DFT results

[r²SCAN+rVV10] CsTeO2F (P21/c): formation energy per atom = -1.88 eV atom⁻¹
[DFT-r2SCAN] Zn8Sc3Ti10Ta3O40 (Pm, monoclinic): shear modulus = 64 GPa, Young modulus = 172 GPa
[r²SCAN+rVV10] Ga2GeSiSe2 (R3m): shear modulus = 24 GPa, Young modulus = 61 GPa
[DFT-PBEsol] Ga2O3 (Pnma, orthorhombic): total magnetic moment per atom = 0.00 μB per atom
[r²SCAN+rVV10] Ca2CdO3 (P-3m1): calculated density = 4.99 g/cm³, energy above the lowest-energy combination of other phases = 3 meV/atom, cohesive energy = 5.02 eV atom⁻¹
[r²SCAN+U+rVV10] VSbO5 (P41212, tetragonal): calculated density = 3.90 g/cm³, energy above the lowest-energy combination of other phases = -10 meV/atom
[DFT-r2SCAN] Sr6GeAsN2 (Pmn21, orthorhombic) (remark: the magnetic order is undecided): maximum local moment m_max = 0.14 μ_B, μ0M = 0.02 T, abs((N_↑ − N_↓)/(N_↑ + N_↓)) at EF = 38 %, energy gain of the FM state over the most stable alternative spin configuration = 1 meV per magnetic atom
[DFT-r2SCAN] CsSm2AgSe4 (Cmcm): formation energy per atom = -1.73 eV atom⁻¹
[an estimate of Ce³⁺'s light (PBEsol ΔSCF and a learned potential's force constants)] Li2Ba2Mg2Al2GeSiN8 (C2, monoclinic): estimated ΔE_Stokes(Ce³⁺) = 0.15 eV, estimated PL linewidth of each Ce(III) doublet component at T = 300 K = 160 meV
[r²SCAN+rVV10] Na2Hg3In (P-6m2, hexagonal): theoretical electronic band gap = 0.00 eV
[DFT-r2SCAN] Hf2ZrO6 (P42/mnm), (100) surface: surface energy per unit area = 1.43 J/m^2
[PET-MAD, on structures that it relaxed and DFT didn't] PdAuBi3 (P21/m, monoclinic), (001) slab (remark: on (001), next to Pd): activation energy for dissociative chemisorption of H2(g) (ML potential energies and geometries) = 0.82 eV, MLIP transition-state energy for H2 dissociation on MLIP-relaxed structures = 0.82 eV
[DFT-r2SCAN] L12 PaIr3, (211) slab: surface energy per unit area = 2.63 J/m^2
[DFT-r2SCAN] Ta2B (I4/mcm): shear modulus = 194 GPa, Young modulus = 466 GPa
[DFT-r2SCAN] InGaAs2 (I-42d, tetragonal), V(In)⁰, In-rich: formation energy E_f = 3.72 eV
[DFT-r2SCAN] Li3CuAl4Si8O24 (P2, monoclinic): total magnetic moment per atom = 0.00 μB per atom
[DFT-HSE06] W6OBr3Cl7 (R32, rhombohedral): theoretical minimum vertical gap between the valence and conduction bands = 3.63 eV
[r²SCAN+rVV10] Ag2GaAlTe4 (I-4): formation energy per atom = -0.35 eV atom⁻¹
[DFT-r2SCAN] KHg4Ga5S12 (P1, triclinic): cell volume per atom = 23.8 Å3/atom
[DFT-r2SCAN] PdCu5AlAs2 (R3m): cell volume per atom = 15.4 Å3/atom
[HSE06+D3] cubic CsK2Sb: theoretical electronic band gap = 2.03 eV; vs measured: band gap 1.0 eV (cubic, AlCu2Mn type, p-type)
[DFT-r2SCAN] Zr57O23 (P321, trigonal): calculated density = 6.76 g/cm³, energy above the lowest-energy combination of other phases = 31 meV/atom, cohesive energy = 6.57 eV atom⁻¹, DOS at the Fermi level = 0.37 per eV per atom
[DFT-r2SCAN] MgCu4In (F-43m, cubic): formation energy per atom = -0.12 eV atom⁻¹
[DFT-r2SCAN] NiCu4Zn (P-6): calculated density = 9.10 g/cm³, energy above the lowest-energy combination of other phases = 38 meV/atom, cohesive energy = 3.66 eV atom⁻¹, DOS at the Fermi level = 0.40 per eV per atom